Computed values

Sn2GePb [P-6m2, No. 187], (10-10) biaxial strain, ε = -0.8% by r2SCAN => volume 33 Å³/atom
Rb3CrO4 [I-42m, No. 121] by WC => density of states within about 0.2 eV of the Fermi level 0.590 states/eV per atom, spin polarisation near the Fermi level 100 %, largest spin moment on one atom 0.841 μB
FeRh2In [P4/mmm, No. 123], P4/mmm ordering, 67% unlike pairs by PBEsol+DMFT => calculated band gap 0.0 eV
Pd3WSSe4 [P3m1] by HSE12s => calculated band gap 0.0 eV
PtNO2F6 [Cmmm, No. 65], under 8 GPa pressure by rev-vdW-DF2 => volume 11 Å³/atom
SrSbS4 [P-1], +3% biaxial strain in the (001) plane by LDA => hole mass (harmonic mean over directions) 1.354 m_e
cubic perovskite BaBiO3, under 4 GPa pressure by LAK => volume 17 Å³/atom; vs expt.: BaBiO3 (C2/m) at ambient pressure: volume = 16.51 Å³/atom (diffraction)
TiNbS4 [C2/m, No. 12] by LDA+U => density of states within about 0.4 eV of the Fermi level 0.350 states/eV per atom
BaLi2GeS4 [P-421m, No. 113] by PET-OMat-S (machine-learned potential) => volume 25 Å³/atom
AlAu3O6 [P-1, No. 2] by PBEsol (remark: doubtful: it relaxed to a cell whose proportions differ from the given one's by over 8%; without LO-TO splitting) => top optical phonon 774 cm-1
ZrTiSn2Se2 [P4mm, No. 99] by PET-MAD-S 1.6 (machine-learned potential) => elastic constant C44 28.99 GPa, Poisson's ratio (Hill average) 0.309
ScPtNS [P4/mmm] by PBEsol => elastic constant C13 70.61 GPa, elastic constant C33 262.2 GPa, elastic constant C44 12.14 GPa, Poisson's ratio (Hill average) 0.367
Cs2LiRhF6 [P-3m1, No. 164] by DD-r2SCANH => calculated band gap 7.8 eV
CrSeBr [C2/m, No. 12] by rVV10 => lowest optical phonon at the zone centre (negative if imaginary) 89.19 cm⁻¹
LiF2H [R-3m], +3% biaxial strain in the (11-20) plane by HSEsol => calculated smallest direct gap 10.31 eV
kesterite Cu2ZnSnSe4 by PBEsol+D3(BJ) => energy of formation -0.2 eV/atom; vs expt.: formation enthalpy = -391.91 kJ/mol (298 K, calorimetry from elements)